Calculated properties

## TaZr2HfN4 (space group P2/m, No. 10)
DFT (r2SCAN) results
shear modulus: 160 GPa
E-modulus: 405 GPa
Poisson's ratio: 0.27
ρ: 10.8 g/cm3
bulk modulus under hydrostatic loading: 287 GPa
universal anisotropy: 0.70

## Rh2TiS4 (space group C2/m)
DFT (r2SCAN) results
shear modulus: 58.3 GPa
E-modulus: 147 GPa
Poisson's ratio: 0.26
ρ: 5.34 g/cm3
bulk modulus under hydrostatic loading: 102 GPa
universal anisotropy: 0.30

## Ca8SrBa4 (space group R-3m, No. 166)
DFT (r2SCAN) results
shear modulus: 7.4 GPa
E-modulus: 18.8 GPa
Poisson's ratio: 0.27
ρ: 2.46 g/cm3
bulk modulus under hydrostatic loading: 13.3 GPa
universal anisotropy: 3.2

## AuFeV (space group I4mm, No. 107)
DFT (r2SCAN) results
shear modulus: 69.2 GPa
E-modulus: 179 GPa
Poisson's ratio: 0.30
ρ: 11.5 g/cm3
bulk modulus under hydrostatic loading: 147 GPa
universal anisotropy: 1.2

## WPuC2 (space group Pnma, No. 62)
DFT (r2SCAN) results
shear modulus: 134 GPa
E-modulus: 333 GPa
Poisson's ratio: 0.24
ρ: 14.4 g/cm3
bulk modulus under hydrostatic loading: 213 GPa
universal anisotropy: 0.19

## Ti5Ge (space group P-62m, No. 189)
DFT (r2SCAN) results
shear modulus: 55.4 GPa
E-modulus: 145 GPa
Poisson's ratio: 0.30
ρ: 5.22 g/cm3
bulk modulus under hydrostatic loading: 123 GPa
universal anisotropy: 0.33

## ordered Hf0.25Zr0.75 (space group Pmm2, No. 25)
DFT (r2SCAN) results
shear modulus: 46.4 GPa
E-modulus: 120 GPa
Poisson's ratio: 0.30
ρ: 8.09 g/cm3
bulk modulus under hydrostatic loading: 98.9 GPa
universal anisotropy: 0.07

## Zn2MgBaF8 (space group P-1, No. 2)
DFT (r2SCAN) results
shear modulus: 25.0 GPa
E-modulus: 65.2 GPa
Poisson's ratio: 0.30
ρ: 4.36 g/cm3
bulk modulus under hydrostatic loading: 49.7 GPa
universal anisotropy: 1.4

## BaIn2(P2O7)2 (space group C2/c)
DFT (r2SCAN) results
shear modulus: 41.1 GPa
E-modulus: 99.5 GPa
Poisson's ratio: 0.21
ρ: 4.21 g/cm3
bulk modulus under hydrostatic loading: 54.7 GPa
universal anisotropy: 0.83

## C15 MgZn2 (space group Fd-3m)
DFT (r2SCAN) results
shear modulus: 47.4 GPa
E-modulus: 117 GPa
Poisson's ratio: 0.24
ρ: 5.34 g/cm3
bulk modulus under hydrostatic loading: 74.2 GPa
universal anisotropy: 0.28
lab value: MgZn2 (C14, P63/mmc): bulk modulus = 59.4 GPa; MgZn2 (P63/mmc): shear modulus = 32.6 GPa (single crystal, Hill average of measured single-crystal elastic constants), Poisson's ratio = 0.27 (single crystal, from measured single-crystal elastic constants); MgZn2 (η', distorted Ni2In (B8_2) type, P21/m): density = 4.34 g/cm³ (density from lattice constants, precipitate in Al-Zn-Mg alloy, electron diffraction); MgZn2 (hexagonal Laves, P63/mmc): Young's modulus = 68.65 GPa (polycrystal)

## RhAuTe4 (space group P2/m, No. 10)
r²SCAN+rVV10 results
shear modulus: 30.3 GPa
E-modulus: 73.0 GPa
Poisson's ratio: 0.20
ρ: 8.52 g/cm3
bulk modulus under hydrostatic loading: 36.2 GPa
universal anisotropy: 1.2

## PtCrTi2 (space group Fm-3m, No. 225)
DFT (r2SCAN) results
shear modulus: 80.6 GPa
E-modulus: 213 GPa
Poisson's ratio: 0.32
ρ: 9.83 g/cm3
bulk modulus under hydrostatic loading: 202 GPa
universal anisotropy: 0.60

## SrCr10O15 (space group Cmce)
r²SCAN+U results
shear modulus: 85.1 GPa
E-modulus: 219 GPa
Poisson's ratio: 0.29
ρ: 5.16 g/cm3
bulk modulus under hydrostatic loading: 173 GPa
universal anisotropy: 0.07

## Ir3Mn (space group P63/mmc, No. 194)
DFT (r2SCAN) results
shear modulus: 132 GPa
E-modulus: 342 GPa
Poisson's ratio: 0.30
ρ: 18.9 g/cm3
bulk modulus under hydrostatic loading: 281 GPa
universal anisotropy: 0.32

## InPt2RhY3Ge2 (space group Amm2, No. 38)
DFT (r2SCAN) results
shear modulus: 46.7 GPa
E-modulus: 124 GPa
Poisson's ratio: 0.33
ρ: 9.44 g/cm3
bulk modulus under hydrostatic loading: 119 GPa
universal anisotropy: 0.76

## MgSb4Se7 (space group C2/m, No. 12)
r²SCAN+rVV10 results
shear modulus: 18.9 GPa
E-modulus: 47.4 GPa
Poisson's ratio: 0.25
ρ: 5.48 g/cm3
bulk modulus under hydrostatic loading: 28.9 GPa
universal anisotropy: 1.6

## barium aluminosilicate (space group P21/c, No. 14)
DFT (r2SCAN) results
shear modulus: 38.6 GPa
E-modulus: 98.4 GPa
Poisson's ratio: 0.28
ρ: 3.33 g/cm3
bulk modulus under hydrostatic loading: 71.5 GPa
universal anisotropy: 0.41
lab value: density = 3.34 g/cm³ (paracelsian, X-ray density); BaAl2Si2O8 (celsian, C2/c): Young's modulus = 100 GPa (ceramic), Poisson's ratio = 0.32 (298 K)

## Cu2PdY3 (space group Cmmm, No. 65)
DFT (r2SCAN) results
shear modulus: 34.5 GPa
E-modulus: 90.6 GPa
Poisson's ratio: 0.31
ρ: 6.59 g/cm3
bulk modulus under hydrostatic loading: 81.1 GPa
universal anisotropy: 0.00

## Ba2ScAg3Sb4 (space group P-4m2)
r²SCAN+rVV10 results
shear modulus: 21.8 GPa
E-modulus: 57.8 GPa
Poisson's ratio: 0.32
ρ: 6.77 g/cm3
bulk modulus under hydrostatic loading: 53.9 GPa
universal anisotropy: 0.30

## Rb2Mo3O12Se (space group P63, No. 173)
DFT (r2SCAN) results
shear modulus: 19.3 GPa
E-modulus: 50.6 GPa
Poisson's ratio: 0.31
ρ: 4.35 g/cm3
bulk modulus under hydrostatic loading: 36.8 GPa
universal anisotropy: 3.0

## InNi2Gd2 (space group Cmmm, No. 65)
DFT (r2SCAN) results
shear modulus: 37.0 GPa
E-modulus: 96.3 GPa
Poisson's ratio: 0.30
ρ: 8.77 g/cm3
bulk modulus under hydrostatic loading: 80.5 GPa
universal anisotropy: 0.63

## SnRhLa (space group P-62m, No. 189)
DFT (r2SCAN) results
shear modulus: 33.5 GPa
E-modulus: 90.4 GPa
Poisson's ratio: 0.35
ρ: 8.66 g/cm3
bulk modulus under hydrostatic loading: 99.5 GPa
universal anisotropy: 0.29

## Ti2MnBa3O9 (space group P63mc, No. 186)
r²SCAN+U results
shear modulus: 82.7 GPa
E-modulus: 205 GPa
Poisson's ratio: 0.24
ρ: 5.99 g/cm3
bulk modulus under hydrostatic loading: 132 GPa
universal anisotropy: 0.16

## Ni2CaGeAs (space group I4mm, No. 107)
DFT (r2SCAN) results
shear modulus: 46.3 GPa
E-modulus: 120 GPa
Poisson's ratio: 0.30
ρ: 6.22 g/cm3
bulk modulus under hydrostatic loading: 98.1 GPa
universal anisotropy: 0.47